Simulation summary

Crystal & Symmetry & Case & Method & Remark & Result & experimental value \\
\hline
ZrTiO4 & P2/c & neutral Ti vacancy defect, 36-atom cell & r2SCAN & - & net magnetic moment of the simulation cell (spin only) 4 μ_B; largest on-site spin moment 0.745 μ_B & - \\
Na2CoRuO4(010) surface & C2/m & 6.1 Å film & PBEsol & doubtful & magnetic moment per atom 0.56 μB per atom & - \\
beta-CsCl & - & - & HSE06 & - & theoretical bandgap 6.21 eV & CsCl (CsCl type, Pm-3m): band gap 8.3 eV (mostly low-temperature values) \\
AgCu3O2(0001) surface & R-3m & 12.3 Å film & PBEsol+U+D3 & - & theoretical direct gap Eg,dir 0.894 eV & - \\
CuAu-I-type NiMn & - & - & WC & - & theoretical bandgap 0.00 eV & NiMn (L1_0, P4/mmm): band gap 0 eV (a metal, no gap) \\
NaSi2N3 & Cmc21 & - & PBE & - & formation energy -1.03 eV atom⁻¹ & - \\
Li2H2SeO5 & P21 & O-site N (site 3 of 5), 10% N & RPBE & - & theoretical maximum bandgap in the neighbourhood of the Fermi energy 2.459 eV; theoretical ε(lowest unoccupied) − ε(highest occupied) 1.034 eV & - \\
Na2S & Pnma & - & PBEsol & - & formation energy -1.05 eV atom⁻¹ & Na2S (Fm-3m): formation enthalpy -365 kJ/mol (298 K, thermochemical tables) \\
Ru3Ga4 & P-1 & neutral Ru vacancy defect (10-fold site), 35-atom cell & PBEsol & - & electronic DOS in a window of about ±0.4 eV centered on the Fermi energy 0.691 states/eV per atom & - \\
chalcopyrite AgGaS2 & I-42d & (110) surface, 6.0 Å film & PBEsol & - & ionization energy 6.01 eV & - \\
AlGa7N8 & F-43m & - & PBEsol+D3(BJ) & - & theoretical bandgap 1.87 eV & - \\
In7P2As5 & R3m & neutral As vacancy defect (site 2 of 5), 42-atom cell & r2SCAN & - & largest on-site spin moment 0.067 μ_B & - \\